First-principles data

- α-As: rVV10 incompressibility 42 GPa [experiment: bulk modulus = 63.1 GPa (298 K)]
- ThMn12-type TiBe$_{12}$: revPBE incompressibility 122 GPa [experiment: bulk modulus = 117 GPa (D2b)]
- zincblende AlAs: vdW-DF-cx incompressibility 71 GPa [experiment: bulk modulus = 77 GPa (zincblende)]
- calcite-type CdCO$_{3}$: r²SCANh, Reuss's bound, as under hydrostatic pressure incompressibility 102 GPa [experiment: bulk modulus = 98 GPa (powder, 295 K, X-ray P-V data to 7.3 GPa)]
- NaBH$_{4}$ (P4$_{2}$/nmc): r²SCAN0 incompressibility 22 GPa [experiment: bulk modulus = 22.2 GPa (tetragonal)]
- C15 ZrFe$_{2}$: RPBE incompressibility 134 GPa [experiment: bulk modulus = 148.2 GPa]
- Mo (Im$\bar{3}$m): DFT-LDA incompressibility 295 GPa [experiment: bulk modulus = 272.5 GPa (300 K)]
- β-PdH: HSEsol incompressibility 209 GPa [experiment: bulk modulus = 187 GPa (polycrystal, X-ray diffraction in a diamond anvil cell)]
- BaFeSi$_{4}$O$_{10}$ (P4/ncc): DFT (PBEsol) incompressibility 88 GPa [experiment: bulk modulus = 62 GPa (gillespite I (tetragonal), single crystal, isothermal, static compression)]
- c-Hf$_{3}$N$_{4}$: vdW-DF3-opt2 incompressibility 251 GPa [experiment: bulk modulus = 250 GPa (cubic Th3P4 type, approximate, preliminary, pressure derivative fixed at 4)]
- LiGaO2 (Pna21): vdW-DF2 incompressibility 84 GPa
- C15 NbCr$_{2}$: r²SCAN+D4 incompressibility 246 GPa [experiment: bulk modulus = 229.4 GPa (experiment quoted from Chu et al. 1995)]